r²SCAN run on SiRuGe (P4/nmm, no. 129) finished: bulk modulus = 164 GPa
GGA-PBEsol run on Ca2PI (R-3m) finished: volume = 28.6 Å³ per atom; vs expt.: volume 29.75 Å³/atom (diffraction)
DFT-LDA run on Nowotny–Juza LiMgAs, pressure: 10 GPa finished: hole mass (harmonic mean over directions) = 0.305 m_e
mBJ run on cubic InP (F-43m, no. 216), ε_[111] = +2.4%, uniaxial finished: hole mass (harmonic mean over directions) = 0.242 m_e; vs expt.: unstrained InP (F-43m): hole mass 0.64 m_e